Calculated properties

## ordered Mg₀.₇₅Cd₀.₂₅B₂ [P6/mmm, No. 191]
DFT-LDA results
remark: doubtful: it includes the strain energy of another functional's geometry
enthalpy of formation: 0.0 eV/atom

## A15 Nb3Si [Pm-3n], +3% biaxial strain in the (001) plane
r²SCAN results
V/N: 17 A^3/atom
measured: unstrained Nb3Si (Pm-3m): volume 18.79 Å³/atom (diffraction)

## ordered Hg₀.₆Zn₀.₄Te [I4̄m2, No. 119], uniaxial strain ∥ [001]: +2.4%, transverse dimensions constant
GGA-PBEsol results
lowest zone-centre optic mode frequency (negative when imaginary): 21.36 1/cm

## Ti4C2SbAs [P-6m2]
GGA-PBEsol results
bulk modulus B_0: 165 GPa

## titanium molybdenum niobium carbide Ti₂MoNbC₄ [P4mm, No. 99]
r²SCAN results
V/N: 10 A^3/atom

## zirconium platinum germanide ZrPtGe [F4̄3m, No. 216]
r²SCAN results
enthalpy of formation: -1.1 eV/atom

## AlPSeS2 [C2/m]
PET-OMAD-S+D3(BJ) (machine-learned potential) results
Voigt–Reuss–Hill shear modulus: 10.93 GPa
Young's modulus (Voigt–Reuss–Hill average): 28.84 GPa
maximum phonon frequency at Γ (simulation cell): 482.3 1/cm
alloy formation enthalpy from the C2/m parent compounds AlPSe₃ and AlPS₃: 29.54 meV/atom
Hill-averaged Poisson ratio: 0.320

## intermetallic FePd₃Al₄ [P4/mmm, No. 123]
SOGGA results
density of electronic states g(E) within roughly 0.2 eV on either side of the Fermi level: 0.379 states/eV per atom
Voigt–Reuss–Hill shear modulus: 81.29 GPa
Young's modulus (Voigt–Reuss–Hill average): 212.1 GPa
elastic stiffness constant C11: 258.4 GPa
elastic stiffness constant C12: 136.8 GPa
elastic stiffness constant C13: 149.5 GPa